Simulation summary

According to HSE06 hybrid DFT, Mg7S3Te4 (Imm2) has a calculated minimum direct band gap of 2.569 eV.
According to DFT (PBEsol), PtGeSi (P-62m) has a B0 of 119 GPa.
According to HSE06 hybrid DFT, PtNi (R-3m) (on the lattice of CuNi) has a frequency of the lowest Γ-point optical mode (negative values denote imaginary frequencies) of 160.3 1/cm.
At the WC level, NbPt (P4/mmm) shows a calculated energy band gap of 0.0 eV. In experiments on NbPt (phase not stated), the band gap is 0 eV (a metal, no gap).
According to r2SCAN meta-GGA, Mg2Pd2Al (Immm) (+1.5% uniaxial strain along [001], other dimensions held) has a DOS within ~0.2 eV of EF of 0.366 states/eV per atom, an E_strained − E_unstrained of 1.201 meV/atom and a σ_uniaxial (tensile > 0) of 1.530 GPa.
According to HSE12, Rb2Ag2ThO4 (C2/m) has a transverse wave speed cT in a polycrystalline solid of 1.744 km/s and a Debye temperature (elastic) of 215.3 K.
At the DFT (PBEsol) level, CsKH2S2 (Pm) (+1% (100) biaxial strain) shows a calculated minimum direct band gap of 2.901 eV.
According to r2SCAN meta-GGA, Mg5Y3 (I4/mmm) (on the lattice of Mg5Sc3) has a basal-plane ρe-ph at 300 K of 46.66 micro-ohm cm, a c-axis ρe-ph at 300 K of 36.19 micro-ohm cm, an electron-phonon coupling strength λ of 0.313 and an electronic mean free path ℓ at 300 K of 5.222 nm.
At the HISS+SOC level, BSbO4 (F-43m) shows a calculated energy band gap of 5.4 eV.
At the r2SCAN meta-GGA level, wolframite InTaO4 (P2/c) (+1% uniaxial strain along [010]) shows a distance from Ta to its farthest first-shell neighbor of 2.132 Å and a mean transverse normal strain of -0.318 %.
At the DFT-LDA level, Y3GaN (Pm-3m) (remark: without LO-TO splitting) shows a highest phonon wavenumber at q = 0 (without LO–TO splitting) of 469 1/cm.
According to mBEEF, Ta7Ir (I4/mmm) has a DOS within ~0.2 eV of EF of 0.625 states/eV per atom.
According to MS1, Fe3PtPd2 (Cmmm) has a net magnetization of 1.7 μB/atom.
At the DFT (PBEsol) level, Pt4Cu (I4/m) shows a B0 of 264 GPa.
At the r2SCAN meta-GGA level, ZrCu4Sn (F-43m) (remark: without LO-TO splitting) shows a highest phonon wavenumber at q = 0 (without LO–TO splitting) of 288 1/cm.
According to DFT (PBEsol), Ba2AgO4 (I4/mmm) (remark: doubtful) has a c-axis ρe-ph at 300 K of 2361 micro-ohm cm.
At the PET-MAD-S 1.6 (machine-learned potential) level, Rb2ZnSnTe4 (I-42m) shows a V/N of 36 A^3/atom.
At the optB86b-vdW level, Si3Te4 (R-3m) (cell parameters taken from Ge3Te4) (remark: doubtful) shows a DOS within ~0.2 eV of EF of 0.526 states/eV per atom.
According to rVV10, HfZrSe2Te2 (C2/m) (-1.6% biaxial strain in the (100) plane) has a DOS within ~0.2 eV of EF of 0.193 states/eV per atom, an E_strained − E_unstrained of 4.421 meV/atom and an average of the two in-plane principal stresses (tension taken as positive) of -1.541 GPa.
According to PET-OMAD-S+D3(BJ) (machine-learned potential), InAl2BN4 (P-42m) (at 5 GPa) has a mean phonon thermal conductivity κph at a temperature of 300 K of 61.77 W/m·K, a κL perpendicular to c at 300 K of 64.65 W/m·K, a c-axis κ_lat at 300 K of 56.00 W/m·K and an average κL at 300 K (isotopically pure) of 62.45 W/m·K.
According to MACE-MPA-0 (machine-learned potential), PdPtAgGa (I4/mmm) (+1% (001) biaxial strain) has a V/N of 16 A^3/atom.
According to DFT (PBEsol), CdGa4Sb4Te (R3m) (remark: doubtful) has a c-axis κ_lat at 300 K of 4.952 W/m·K.
At the r2SCAN meta-GGA level, NaCl-type CrC shows a net magnetization of 0.9 μB/atom.
According to HSE06 hybrid DFT, wurtzite GaAs (P6_3mc) (+3% (11-20) biaxial strain) (remark: without LO-TO splitting) has a highest phonon wavenumber at q = 0 (without LO–TO splitting) of 260 1/cm. In the lab, GaAs (P63mc) shows a highest zone-centre phonon of 267 cm⁻¹ (nanostructure, Raman scattering at room temperature).
At the r²SCAN+D3(BJ) level, ScBiAs2Se4Te2 (Cm) shows a hole conductivity effective mass (directional harmonic mean) of 0.443 m0, a highest phonon frequency at q = 0 for the cell used in the calculation of 267.4 1/cm and an energy of mixing ΔE_mix (reference states: ScAs3Se4Te2 and ScBi3Se4Te2, both in space group Cm) of 0.565 meV/atom.
At the DFT (PBEsol) level, NbW2Pt3 (P4/mmm) shows an electron-phonon resistivity at 300 K of 18 micro-ohm cm.
According to SG4, Ge3Si2C (P3m1) has a calculated energy band gap of 0.0 eV.
At the DFT (PBEsol) level, Sc6SbAs3Se2 (C2) shows a frequency of the lowest Γ-point optical mode (negative values denote imaginary frequencies) of 91.67 1/cm.
According to HSE06+D3(BJ), MgV2Br6 (C2/m) (remark: not the ground state) has a V/N of 25 A^3/atom.
According to r2SCAN meta-GGA, ordered GaAs0.5Sb0.5 (P3m1) (at p = 8 GPa) has a frequency of the lowest Γ-point optical mode (negative values denote imaginary frequencies) of 30.68 1/cm.
According to rigid-ion Morse (force field), MgSiO3 (C2/m) has a G_VRH of 81.21 GPa, a Young's modulus E in the Hill approximation of 205.2 GPa, a Poisson's ratio (Voigt–Reuss–Hill average) of 0.264, an aggregate compressional wave velocity VP of 8.778 km/s, a transverse wave speed cT in a polycrystalline solid of 4.973 km/s and a Debye temperature (elastic) of 760.3 K. As measured, MgSiO3 (bridgmanite, Pnma) has a longitudinal speed of sound of 10.94 km/s. As measured, MgSiO3 (enstatite, Pbca) has a Poisson's ratio of 0.22 and a Debye temperature of 719 K. As measured, MgSiO3 (perovskite, Pnma) has a shear modulus of 175 GPa (298 K) and a transverse speed of sound of 6.69 km/s (298 K, isotropic average). As measured, MgSiO3 (phase not stated) has a Young's modulus of 90 GPa (ceramic).
According to r²SCAN+rVV10, BN (Fmm2) has a lattice parameter a of 2.502 Å, a c lattice constant of 4.327 Å, a mass per unit volume of 2.312 g/cm³, a mean nearest-neighbour distance of 1.443 Å, a shortest center-to-vertex distance in the N coordination polyhedron of 1.443 Å and a distance from N to its farthest first-shell neighbor of 1.444 Å. Measurements on BN (cubic (β), F-43m) find a density of 3480 kg/m³.